Ta2O5 (space group Cmmm) (+1% biaxial strain in the (100) plane) was studied in PBE, where its volume per atom equals 14.2 Å3/atom. As measured, unstrained Ta2O5 (Pmmm) has a volume of 12.73 Å³/atom (diffraction).

B2AsSb (space group P3m1) (-1.6% biaxial strain in the (0001) plane) was studied in PBEsol, where its lowest zone-centre optic mode frequency (negative when imaginary) equals 104.9 cm⁻¹.

paraelectric LiNbO3 was studied in PBEsol, where its bulk elastic modulus equals 152 GPa. When LiNbO3 (R3c) is measured, the bulk modulus is 112 GPa.

monoclinic O10 Tl1 V4 (space group No. 12) was studied in r2SCAN, where its magnetization M equals 0.07 μ_B/atom.

Within WC, tetragonal Co1 Fe2 Pd5 (space group No. 123) is found to have a theoretical band-gap energy of 0.00 eV.

tetragonal Al1 In2 N4 Sb1 (space group No. 82) was studied in SevenNet-l3i5 (machine-learned potential) (remark: doubtful: the cell is unstable against strain in DFT), where its shear modulus (VRH average) equals 28.87 GPa, its VRH-averaged elastic modulus E equals 80.40 GPa, its c11 equals 165.5 GPa, its c12 equals 104.4 GPa, its c13 equals 103.5 GPa and its c33 equals 165.3 GPa.

Within PET-MAD-S 1.6 (machine-learned potential), Ga3PAsSb (space group Imm2) is found to have a lowest zone-centre optic mode frequency (negative when imaginary) of 68.02 cm⁻¹.

Within GFN1-xTB (tight binding), orthorhombic C1 Si1 (space group No. 25) (+3% biaxial strain in the (100) plane) (remark: doubtful: it relaxed to a cell whose proportions differ from the given one's by over 8%) is found to have a near-Fermi-level density of states (DOS, window half-width ≈ 0.4 eV) of 0.292 states/eV per atom, a strain energy per atom of 19.26 meV per atom and an average in-plane normal stress (+ tensile, − compressive) of 7.760 GPa.

tetragonal Bi1 O2 Sc1 Se1 (space group No. 107) was studied in PBEsol, where its volume per atom equals 16.3 Å3/atom.

TaMoSe3Te (space group P3m1) (-1% uniaxial strain along [1-100]) was studied in r2SCAN+rVV10, where its near-Fermi-level density of states (DOS, window half-width ≈ 0.2 eV) equals 0.535 states/eV per atom.

Within PBE, cubic ordered Nb0.5Ta0.5 (space group No. 221) is found to have a volume per atom of 18.2 Å3/atom.

Within MEAM (force field), monoclinic Al2 Ni3 Ti3 (space group No. 6) (+2% uniaxial strain along [001]) is found to have a strain energy per atom of 2.996 meV per atom and a uniaxial stress (tension positive) of 3.412 GPa.

orthorhombic Nb2 Si6 Ti1 (space group No. 21) was studied in PW91, where its near-Fermi-level density of states (DOS, window half-width ≈ 0.2 eV) equals 0.264 states/eV per atom.

Within LDA, rock-salt TaN is found to have a bulk elastic modulus of 378 GPa. In the lab, TaN (phase not stated) shows a bulk modulus of 288 GPa.

rhombohedral S1 Se1 Tl1 Y1 (space group No. 160) was studied in PBE, where its volume per atom equals 28.0 Å3/atom.

Within r2SCAN, zinc-blende HgSe (space group F-43m) (+2.4% biaxial strain in the (111) plane, other dimensions held) (remark: without LO-TO splitting) is found to have a highest optical phonon frequency at Γ of 104 cm⁻¹. In experiments on unstrained HgSe (F-43m), the highest zone-centre phonon is 133 cm⁻¹ (90 K, Raman scattering).

Pb2SnTiO6 (space group R3m) was studied in MACE-MPA-0 (machine-learned potential), where its volume per atom equals 13.5 Å3/atom.

α-Sn was studied in LDA, where its volume per atom equals 33.8 Å3/atom. Experiment gives it a volume of 34.19 Å³/atom (diffraction).

Within r2SCAN, TiW (space group P3m1) is found to have a volume per atom of 16.7 Å3/atom.

cubic B1 Ni1 (space group No. 221) was studied in SevenNet-l3i5 (machine-learned potential), where its volume per atom equals 7.6 Å3/atom. Measurements on B1 Ni1 (Cmcm) find a volume of 8.02 Å³/atom (diffraction).

Within PET-OMat-S (machine-learned potential), trigonal Co8 Mo1 Ni1 (space group No. 156) is found to have a bulk elastic modulus of 189 GPa.

RbKAu2 (space group Fm-3m) was studied in r2SCAN (remark: without LO-TO splitting), where its highest optical phonon frequency at Γ equals 99 cm⁻¹.

Within optB88-vdW, tetragonal C2 In1 Sc1 Sn1 (space group No. 115) is found to have a volume per atom of 21.0 Å3/atom.

monoclinic Al3 As4 B1 (space group No. 6) was studied in MACE-MPA-0+D3(BJ) (machine-learned potential), where its volume per atom equals 20.5 Å3/atom.

Within r2SCAN, MnS2 (space group Pnnm) is found to have a maximum site-projected spin moment of 1.456 Bohr magnetons. As measured, MnS2 (Pa-3) has an ordered moment of 5 μB (for Mn, 4.2 K).

Within PBEsol, trigonal ordered Mg0.5Zn0.5O (space group No. 156) (at 8 GPa) is found to have a theoretical band-gap energy of 1.83 eV. In the lab, Mg0.5Zn0.5O (alloy) shows a band gap of 4.5 eV (film).

Within HSE03, MgCd7O8 (space group P3m1) is found to have a theoretical band-gap energy of 0.89 eV.

Within HSE06@PBE, a freestanding sheet of B1 N1 (-1% biaxial strain in its plane) is found to have an electron affinity (EA) of 0.98 eV.

monoclinic Ge1 N2 O1 Si1 (space group No. 8) (-3% uniaxial strain along [100]) was studied in HSE06@PBE, where its theoretical band-gap energy equals 4.97 eV.

Within PBEsol, rhombohedral C2 In1 V1 (space group No. 160) is found to have a calculated density of 5.782 g cm⁻³, a mean nearest-neighbor separation of 1.943 Å, a unit-cell parameter a of 3.404 Å, a c of 16.30 Å and an avg. NN distance at the In site (4 neighbors) of 2.194 Å.

Within PBE+D3(BJ), orthorhombic Mo1 Se4 Ti1 (space group No. 51) (at 3 GPa) is found to have a near-Fermi-level density of states (DOS, window half-width ≈ 0.4 eV) of 0.598 states/eV per atom.

trigonal ordered Cd0.5Zn0.5Te (space group No. 156) was studied in Stillinger-Weber (force field), where its shear modulus (VRH average) equals 20.41 GPa, its VRH-averaged elastic modulus E equals 53.69 GPa, its c11 equals 83.26 GPa, its c12 equals 37.08 GPa, its c13 equals 30.84 GPa and its c33 equals 73.91 GPa.